The (100) surface of Mg4Zr5 [I4/mmm] (4.7 Å film) was studied in vdW-DF3-opt1, where its density of states within about 0.2 eV of the Fermi level equals 1.417 states/eV per atom.
PbSn5Te6 [C2/m] was studied in HSEsol, where its calculated smallest direct gap equals 0.372 eV.
Within LDA, ReB2-type tungsten diboride is found to have a density of states within about 0.4 eV of the Fermi level of 0.148 states/eV per atom.
A neutral N interstitial in La2Ag3Cu2 [C2/m] (28-atom cell, from the pure elements) was studied in GGA-PBEsol, where its formation energy equals -1.11 eV.
Within HSE12, karrooite (magnesium dititanate) [Cmcm] is found to have a calculated widest gap near the Fermi level of 5.096 eV and a calculated gap between filled and empty levels of 5.096 eV. Experiment gives it a band gap of 3.4 eV (pseudobrookite).
Bi4S3O3 [Cc] was studied in MACE-MPA-0 (machine-learned potential), where its formation energy equals -0.78 eV per atom.
Within optB88-vdW, orthorhombic Sr3Pd6Sn3AsP2 [Fmm2] (remark: doubtful: it includes the strain energy of another functional's geometry) is found to have an energy of mixing from SrPd2SnP and SrPd2SnAs in the I4mm structure of -4.912 meV/atom.
Within HISS, a neutral Pd-on-Cu antisite in orthorhombic RbPdCuF5 [Imma] (supercell size: 32 atoms) is found to have a net spin moment of the cell of 1 μB and a largest spin moment on one atom of 1.589 μB.
Within r²SCAN, rhombohedral Ta2W5 [R-3m] is found to have a lattice constant a of 4.519 Å, a lattice constant c of 19.46 Å, a density of 18.54 g/cm³, a mean distance to the nearest neighbour of 2.735 Å and a shortest distance between two atoms of 2.685 Å.
The (11-20) surface of CaYSeS [R3m] (5.9 Å film) was studied in r²SCAN+rVV10, where its work function equals 2.41 eV.
Within GGA-PBEsol, tetragonal Y2Au2Pb [P42/mnm] is found to have an elastic constant C44 of 41.05 GPa, a Poisson's ratio (Hill average) of 0.319, a longitudinal speed of sound in a polycrystal of 3.435 km/s, a transverse speed of sound in a polycrystal of 1.771 km/s and an elastic Debye temperature of 207.1 K.
Within GGA-PBEsol, the (110) facet of tetragonal NbW2Si6 [I4/mmm] (d_slab = 9.1 Å) is found to have a density of states within about 0.2 eV of the Fermi level of 0.565 states/eV per atom.
Within HISS, orthorhombic silver antimony disulfide [Pnma] is found to have a calculated smallest direct gap of 2.292 eV. When AgSbS2 (miargyrite, monoclinic, Cc) is measured, the band gap is 1.72 eV (powder, diffuse reflectance spectroscopy).
A Rh atom occupying a W lattice site in huanzalaite (magnesium wolframate) (1-in-8 replacement) was studied in GGA-PBEsol, where its calculated gap between filled and empty levels equals 0.554 eV.
Within GGA-PBEsol, orthorhombic MgPt3 [Cmmm] is found to have a density of states within about 0.4 eV of the Fermi level of 0.653 states/eV per atom.
hexagonal HfNiGa [P-62m] was studied in HSE, where its density of states within about 0.2 eV of the Fermi level equals 0.198 states/eV per atom.
Within LDA, a (10-11) film of Co2PdNi2 (about 9 Å thick (on the ordered crystal's own axes), with Pt for the outermost Pd) is found to have a net magnetic moment of 0.98 μB per atom.
Within vdW-DF, orthorhombic MgLa2 [Cmcm] is found to have a density of states within about 0.2 eV of the Fermi level of 1.234 states/eV per atom.
Within HSE, the (100) surface of Mg2ScSn3 [Cmmm] (6.7 Å film) is found to have a calculated band gap of 0.00 eV.
orthorhombic Cu2Pd4AuSn [Amm2] was studied in GGA-PBEsol, where its density of states within about 0.4 eV of the Fermi level equals 0.364 states/eV per atom and its energy of mixing from Cu6AuSn and Pd6AuSn in the P-6m2 structure equals -85.37 meV/atom.
Within r²SCAN+D3(BJ)-ATM, the (101) surface of V5W4Ru [P4/mmm] (8.9 Å film) is found to have a work function of 3.84 eV.
Within HSE, a slab cut parallel to the (110) plane of MgTaPt2 (with a thickness of about 12 Å) is found to have a work function of 4.46 eV.
Within DD-r²SCANH, monoclinic Ba5Sb2O2 [C2/m] is found to have a calculated band gap of 1.82 eV.
An Au atom occupying a Cd lattice site (site 2 of 3) in rhombohedral ScCd3InO6 [R3m] (1-in-12 replacement) was studied in r²SCAN, where its substitution energy equals 3.67 eV.